Simulation summary

WC predicts that Au3In8Pd2 (Cmmm) has a theoretical energy band gap of 0.00 eV.
r2SCAN+SOC predicts that an Al4AuBa2Pt(0 1 0) slab (Amm2) (slab thickness = 10.7 Å) has a work function φ of 3.74 eV.
HSE06 hybrid DFT gives Hf at the Ti position in Se4Ti3 (P63/m) (1 of 12 replaced) (remark: doubtful: the average over energy may be far from the value at the Fermi level itself, and can even change the other way) a D(E) averaged from about 0.4 eV below to about 0.4 eV above E_F of 0.358 states/eV per atom.
DFT (PBEsol) predicts that a Co3In2O8(1 1 0) slab (C2/m) (slab thickness = 14.8 Å) has a work function φ of 5.31 eV.
LDA+U predicts that a CuO6Ta2(1 0 0) slab (P-1) (slab thickness = 3.6 Å) (remark: not the ground state; doubtful: it includes the strain energy of another functional's geometry) has a surface formation energy of 0.92 J/m^2.
N12 predicts that a CoRu7(11-20) slab (P-6m2) (slab thickness = 6.7 Å) (remark: doubtful: it includes the strain energy of another functional's geometry) has a surface formation energy of 3.54 J/m^2.
optB88-vdW predicts that a neutral Ir monovacancy in CaGeIr2Ti (I-4m2) (25 atoms/cell) has a D(E) averaged from about 0.4 eV below to about 0.4 eV above E_F of 0.731 states/eV per atom.
HSE12 gives Cd2LaMg4Y (P4/mmm) a theoretical energy band gap of 0.00 eV.
r2SCAN meta-GGA gives Al2Cu4Ti3 (P-3m1) a formation energy of -0.30 eV atom⁻¹.
HSE06 hybrid DFT predicts that the (100) surface of TiWCu (P4/nmm) (6.3 Å film) has a D(E) averaged from about 0.2 eV below to about 0.2 eV above E_F of 0.569 states/eV per atom.
r2SCAN+rVV10 predicts that Co8N (Fm-3m) has a D(E) averaged from about 0.4 eV below to about 0.4 eV above E_F of 0.828 states/eV per atom, a spin polarization ratio near the Fermi energy of -66.90 % and a largest local magnetic moment (spin contribution) of 2.088 μ_B.
r2SCAN+rVV10 predicts that BaNi2As2O8 (R-3) has a largest local magnetic moment (spin contribution) of 1.694 μ_B. In experiments on it, the ordered moment is 2 μB (for Ni, 4.2 K, neutron diffraction).